r2SCAN+rVV10 predicts that Ca₂La₂MgTi₃O₁₂ (P1, no. 1) has a volume per atom of 11.6 Å³/atom.
r²SCAN gives Ca₄Bi₃ (I4̄3d, no. 220) a volume per atom of 32.1 Å³/atom.
r²SCAN gives Rb2CuTaSe4 (Fddd) a volume per atom of 31.6 Å³/atom. In the lab, it shows a volume of 31.01 Å³/atom (diffraction).
r²SCAN predicts that Co₂NbGa (F4̄3m, no. 216) has a volume per atom of 13.6 Å³/atom. Measurements on Co2NbGa (Fm-3m) find a volume of 13.17 Å³/atom (diffraction).
r²SCAN gives CuGa₅Te₈ (P4̄2m, no. 111) a volume per atom of 30.4 Å³/atom.
HSE06 predicts that AgPtO₂ (P2/m, no. 10) has a volume per atom of 13.5 Å³/atom.
r²SCAN gives ZrSnSe4 (Imm2) a volume per atom of 27.8 Å³/atom.
r²SCAN predicts that Ti₆C₃O₂ (C2/m, no. 12) has a volume per atom of 10.8 Å³/atom.
r2SCAN+rVV10 predicts that hexagonal GST (P3̄m1, no. 164) has a volume per atom of 30.2 Å³/atom.
r2SCAN+rVV10 gives orthorhombic ZnSiN2 (Pna21) a volume per atom of 10.2 Å³/atom.
r2SCAN+rVV10 gives PdAg2 (C2/m) a volume per atom of 16.1 Å³/atom.
r²SCAN gives Pr3NiSn7 (Amm2) a volume per atom of 26.1 Å³/atom.
r2SCAN+rVV10 gives BaGe₂O₅ (barium digermanate) (Cmce, no. 64) a volume per atom of 12.1 Å³/atom.
r2SCAN+D4 gives Bi₂SbTe₃ (P3̄m1, no. 164) a volume per atom of 34.5 Å³/atom.
r2SCAN+rVV10 gives SrAu₂SiSe₄ (I222, no. 23) a volume per atom of 25.9 Å³/atom.
r2SCAN+rVV10 gives double perovskite Ba2MgWO6 (Fm-3m) a volume per atom of 13.2 Å³/atom. In experiments on Ba2MgWO6 (Fm-3m), the volume is 13.32 Å³/atom (diffraction).
r²SCAN gives Hf₂CBi (R3̄m, no. 166) a volume per atom of 18.4 Å³/atom.
r²SCAN gives Sc₂Mn₃Al (C2, no. 5) a volume per atom of 17.7 Å³/atom.
r²SCAN gives LaSb₃O₉ (Cmcm, no. 63) a volume per atom of 13.2 Å³/atom. When LaSb3O9 (P21/m) is measured, the volume is 13.25 Å³/atom (293 K, diffraction).
HSE06 gives AgGaTeSe (Cc, no. 9) a volume per atom of 27.9 Å³/atom.
r2SCAN+rVV10 gives thortveitite-type Ca2As2O7 (C2/m) a volume per atom of 14.2 Å³/atom.
r²SCAN predicts that MgCdZn2S4 (I-42m) has a volume per atom of 21.6 Å³/atom.
r²SCAN predicts that V₃Mo (Fm3̄m, no. 225) has a volume per atom of 13.9 Å³/atom.
r2SCAN+rVV10 gives Mg₂ZrSn (P4/mmm, no. 123) a volume per atom of 21.1 Å³/atom.
r²SCAN predicts that ZrSnO₄ (P2/c, no. 13) has a volume per atom of 12.2 Å³/atom.
r²SCAN gives NaTa₂Se₄ (Imm2, no. 44) a volume per atom of 23.0 Å³/atom.
HSE06 predicts that La₂SnSe (R3̄m, no. 166) has a volume per atom of 32.2 Å³/atom.
r²SCAN predicts that Ba₂In₂Sb₃ (C2/m, no. 12) has a volume per atom of 36.4 Å³/atom.
r2SCAN+rVV10 gives InAsTe₃ (P2₁/m, no. 11) a volume per atom of 30.1 Å³/atom.
r2SCAN+rVV10 predicts that InSbSe (Pnma) has a volume per atom of 31.4 Å³/atom.
r²SCAN predicts that Sm₂Bi₂Ti₃O₁₂ (I4/mmm, no. 139) has a volume per atom of 12.4 Å³/atom.
r²SCAN gives DyPtSn (P6̄2m, no. 189) a volume per atom of 21.5 Å³/atom.